Calculated properties

AgScO2 (P3m1) by DFT (LDA) => average volume per atom 14 Å³ per atom
TaVSe5 (I4mm, No. 107) by MACE-MPA-0 (machine-learned potential) => average volume per atom 37 Å³ per atom
Ta3Al3C5 (P63/mmc) by DFT-PBEsol => mean density of states in a window of roughly ±0.4 eV centred on E_F 0.259 states/eV per atom
PdTeSe (P21/c) by DFT-PBE => average volume per atom 23 Å³ per atom
Ba2TiRuO6 (P4/mmm, No. 123) by SevenNet-l3i5 (machine-learned potential) (remark: without LO-TO splitting) => top zone-centre optical mode 587 1/cm
Mg2HgO3 (P-3m1, No. 164) by MACE-MPA-0 (machine-learned potential) => elastic stiffness c11 215.4 GPa, elastic stiffness c12 83.94 GPa, elastic stiffness c13 80.09 GPa, elastic stiffness c33 246.2 GPa, elastic stiffness c44 -73.41 GPa
monoclinic BaBiO3 (C2/m), +1% biaxial strain in the (001) plane by DFT-r2SCAN => maximum first-shell bond length around bismuth 2.314 angstrom, strain component in the direction normal to (001) -0.926 %
TiTaCu2 (Fm-3m, No. 225) by DFT-PBE => elastic stiffness c44 58.11 GPa, free-carrier plasma energy averaged over all directions 3.544 eV, direction-averaged ρλ 11.11 10⁻¹⁶ Ω m², Poisson's ratio (Voigt–Reuss–Hill average) 0.412
SiS2 (Pa-3, No. 205) by PBE+D3(BJ) => ΔE (vs. Ibam phase) 390.7 meV per atom
ordered Al0.5Ga0.5Bi (P4/mmm, No. 123) by DFT-PBEsol (remark: doubtful) => Fermi velocity averaged over the Fermi surface 8.803 10⁵ m/s
MgZn2O3 (Imm2), +1% uniaxial strain along [010] by DFT-PBE => a 3.283 angstrom, b lattice parameter 9.897 angstrom, length of lattice vector c 4.559 angstrom, density ρ 4.553 g/cm³, mean distance to the closest neighbouring atom 1.993 angstrom, shortest bond length from Mg to its first coordination sphere 1.981 angstrom
K2BiNbO6 (Fm-3m, No. 225) by DFT-PBE => density ρ 5.634 g/cm³, mean distance to the closest neighbouring atom 2.193 angstrom, a 8.249 angstrom, mean bond length between the Bi site and its 6 nearest neighbours 2.130 angstrom
La2Ru3Fe3Si4 (P2/m, No. 10) by DFT-PBEsol => total magnetic moment per atom 0.3 μB per atom
rock-salt LaN (Fm-3m, No. 225) by rev-vdW-DF2 => average volume per atom 19 Å³ per atom; vs measured: volume = 18.62 Å³/atom (diffraction)
Pb2NbRuO6 (P4/mmm, No. 123) by DFT-PBE => mean density of states in a window of roughly ±0.2 eV centred on E_F 0.277 states/eV per atom, spin polarisation of the electronic states near the Fermi level -53.25 %, Hill shear modulus 62.49 GPa, VRH Young's modulus 167.3 GPa, elastic stiffness c11 295.0 GPa, elastic stiffness c12 124.3 GPa
CaCl2, 2D sheet, +1.2% biaxial strain in its plane by DFT-HSE06 => calculated VBM–CBM gap 7.3 eV
HfTa2V4N7 (C2/m, No. 12) by DFT-r2SCAN => mean density of states in a window of roughly ±0.4 eV centred on E_F 0.462 states/eV per atom
moissanite-6H (SiC), started as P63mc by Tersoff (force field) => average volume per atom 10 Å³ per atom; vs measured: volume = 10.36 Å³/atom (6-layer polytype, diffraction)
YScAlN3 (P3m1) by LDA (VWN) (remark: doubtful: the gap is so narrow that the bands may be inverted) => directional harmonic mean hole mass ⟨1/m_h*⟩⁻¹ 0.424 mₑ
rock-salt ScN (Fm-3m), on the lattice of HfN by SevenNet-0 (machine-learned potential) (remark: without LO-TO splitting) => top zone-centre optical mode 204 1/cm; vs measured: ScN (Fm-3m): highest zone-centre phonon = 340.7 cm⁻¹ (film, spectroscopic ellipsometry)
Pt2NiCd (C2/m, No. 12) by DFT-PBE => average volume per atom 15 Å³ per atom
HfSnSe4 (P-3m1, No. 164) by GLLB-SC => directional harmonic mean hole mass ⟨1/m_h*⟩⁻¹ 0.574 mₑ
In2O2ClBr (Pmm2), +1.5% shear strain between [100] and [001] by PBE+D3(BJ) => mean distance to the closest neighbouring atom 2.307 angstrom, shortest bond length from In to its first coordination sphere 2.155 angstrom, maximum first-shell bond length around indium 2.270 angstrom
PbSi5C6 (P31m) by DFT-PBE => density ρ 5.016 g/cm³, mean distance to the closest neighbouring atom 1.922 angstrom, a 5.530 angstrom, length of lattice vector c 5.245 angstrom, mean bond length between the Pb site and its 4 nearest neighbours 2.244 angstrom
SnO, 2D sheet by DFT (LDA) (remark: doubtful: the cell may not be fully relaxed; without LO-TO splitting) => top zone-centre optical mode 591 1/cm
TaIrCoNi (Pmmm) by DFT (LDA) => average volume per atom 12 Å³ per atom
KSbS2 (R-3m, No. 166) by DFT-PBE (remark: doubtful) => directional harmonic mean hole mass ⟨1/m_h*⟩⁻¹ 1.348 mₑ
ordered In0.5Ga0.5S (P-6m2, No. 187), -1.5% uniaxial strain along [1-100] by vdW-DF-cx => directional harmonic mean hole mass ⟨1/m_h*⟩⁻¹ 0.355 mₑ
TaWTe4 (P-6m2, No. 187) by rev-vdW-DF2 => a 3.604 angstrom, length of lattice vector c 13.96 angstrom, density ρ 9.251 g/cm³, mean distance to the closest neighbouring atom 2.770 angstrom, shortest bond length from W to its first coordination sphere 2.749 angstrom, maximum first-shell bond length around tungsten 2.749 angstrom
YZnIn (Imma), +3% uniaxial strain along [010] by revPBE => mean density of states in a window of roughly ±0.2 eV centred on E_F 0.794 states/eV per atom, E_strain 5.261 meV per atom, tension-positive uniaxial stress 2.474 GPa
MgVPCl (P4/mmm, No. 123), -2.25% biaxial strain in the (001) plane by DFT-PBEsol (remark: doubtful) => mean density of states in a window of roughly ±0.4 eV centred on E_F 0.645 states/eV per atom
NdIr3B2 (P6/mmm), -1.2% uniaxial strain along [11-20] by DFT-PBEsol (remark: doubtful: the run may have ended in a false, metastable or unconverged electronic or spin state) => mean density of states in a window of roughly ±0.2 eV centred on E_F 1.482 states/eV per atom, spin polarisation of the electronic states near the Fermi level 87.22 %, max. atomic spin moment m_s 3.085 μ_B, E_strain 11.46 meV per atom, tension-positive uniaxial stress -4.487 GPa